Simulation summary

When tetragonal AgMgY2 [#123] is calculated with PET-OMat-S (machine-learned potential), the E_form is -0.22 eV/atom.

When Cs4Au2AsP [Amm2] (-0.8% uniaxial strain along [100]) is calculated with GGA-PBEsol, the orientationally averaged effective hole mass (harmonic average) is 0.767 m₀, the strain energy per atom is 0.103 meV per atom and the stress along the uniaxial loading direction (positive for tension) is -0.107 GPa.

When trigonal AgAu3In2Sn3 [#156] (+6.75% shear strain between [11-20] and [0001]) is calculated with GGA-PBEsol, the theoretical bandgap is 0.00 eV.

When trigonal CuPd2Pt3 [#164] is calculated with r²SCAN, the power reflection coefficient at 589 nm is 72.39 %, the index of refraction at 589 nm is 1.999, the 589 nm extinction coefficient is 4.468, the index of refraction at 193 nm is 1.313 and the 193 nm extinction coefficient is 1.478.

We ran PET-OMat-S (machine-learned potential) on hexagonal C3In3Sc [#194] and found that its E_form is 0.54 eV/atom.

When trigonal ordered AlSe0.75S0.25 [#156] is calculated with GW (G₀W₀@PBE), the theoretical smallest direct gap is 3.332 eV.

When rhombohedral diindium trioxide (-1.5% uniaxial strain along [1-100]) is calculated with GGA-PBEsol (remark: doubtful), the orientationally averaged effective hole mass (harmonic average) is 1.535 m₀.

We ran mBEEF on tetragonal AlCu6Ni [#123] and found that its theoretical bandgap is 0.00 eV.

We ran HSE on tetragonal AgGa2Ta [#123] and found that its E_form is -0.07 eV/atom.

When monoclinic benzene (C6H6) is calculated with LDA, the electron effective mass is 1.19 m₀.

When Ta2Co3NiSi4 [C222] is calculated with WC, the density of electronic states g(E) within roughly 0.2 eV on either side of the Fermi level is 0.619 states/eV per atom.

When tetragonal BaCdGa2Pt [#119] (-1.5% uniaxial strain along [110]) is calculated with GGA-PBEsol, the density of electronic states g(E) within roughly 0.2 eV on either side of the Fermi level is 0.669 states/eV per atom, the strain energy per atom is 0.588 meV per atom and the stress along the uniaxial loading direction (positive for tension) is -0.546 GPa.

We ran PET-MAD-S 1.6 (machine-learned potential) on tetragonal As3Ba2Pd2Pt2 [#119] (remark: without LO-TO splitting) and found that its highest Γ-point phonon frequency is 216 1/cm.

When monoclinic CoFe2Mn3 [#10] (-1.5% biaxial strain in the (010) plane) is calculated with r²SCAN (remark: doubtful), the total magnetic moment per atom is 0.00 μ_B/atom.

When C10H6N4O4 [Fmmm] is calculated with LDA, the average volume per atom is 8.8 Å³ per atom. In the lab, C10H6N4O4 (Fmmm) shows a volume of 9.86 Å³/atom (293 K, diffraction).

When TiMo3S6Te2 [P3m1] (+0.8% biaxial strain in the (0001) plane) is calculated with BEEF-vdW, the average volume per atom is 21.5 Å³ per atom.

When tetragonal CoCuIrTi [#93] (on the lattice of TiCoIrAl) is calculated with r²SCAN (remark: doubtful), the mean NN distance is 2.564 Å and the ⟨d⟩ from the Cu site to its 8 NNs is 2.590 Å.

When triclinic C4H5N3O5 [#2] (+1.5% biaxial strain in the (001) plane) is calculated with HSE06+D3 (remark: doubtful: two programs disagree under rVV10), the unit-cell edge length c is 8.133 Å. In the lab, C4H5N3O5 (P-1) shows a = 6.302, b = 6.923, c = 8.233 Å (single crystal, 170 K, single-crystal X-ray diffraction, on the paper's own axes).

We ran LDA on orthorhombic PdSi2 [#58] and found that its theoretical bandgap is 0.00 eV.

We ran AM05 on RhPt5 [P4/mmm] (+3% biaxial strain in the (001) plane) and found that its theoretical bandgap is 0.00 eV.

We ran optB88-vdW on rhombohedral CaCu4In2Sn [#166] (on the lattice of CaPd4In2Sn) and found that its density of electronic states g(E) within roughly 0.2 eV on either side of the Fermi level is 0.421 states/eV per atom.

We ran HSE06+D3 on monoclinic C10H8N2 [#14] (+3% uniaxial strain along [001], other dimensions held) and found that its mean NN distance is 1.163 Å, its shortest N–X distance (X in the first shell) is 1.169 Å and its d_max from N to its first coordination shell is 1.169 Å.

We ran rVV10 on paraelectric thiourea (thiocarbamide) and found that its average volume per atom is 10.5 Å³ per atom. In experiments on it, the volume is 11.27 Å³/atom (diffraction).

We ran MACE-MPA-0 (machine-learned potential) on monoclinic zirconium orthogermanate (ZrGeO4) [#8] and found that its average volume per atom is 13.5 Å³ per atom. Measurements on ZrGeO4 (I41/a) find a volume of 10.41 Å³/atom (diffraction).